First-principles data

[PBE] WMo3N4 [P-3m1], Ta substituting for W, 1 in 4: substitutional energy = -1.6 eV
[PBE] magnesium metasilicate [C2/m, No. 12]: harmonic mean of the directional hole effective masses = 2.775 m0, modulus of rigidity (Hill average) = 77.29 GPa, Young's modulus E in the Hill approximation = 189.7 GPa, ν_VRH = 0.227, longitudinal sound speed in the polycrystalline material = 8.253 km s⁻¹; vs measured: MgSiO3 (Pbca): Poisson's ratio 0.215 (295 K, Voigt-Reuss-Hill average of measured elastic constants); MgSiO3 (perovskite): shear modulus 175 GPa (aggregate average, Brillouin spectroscopy); MgSiO3 (perovskite, Pnma): longitudinal speed of sound 10.94 km/s (298 K, isotropic average); MgSiO3 (phase not stated): Young's modulus 90 GPa (ceramic)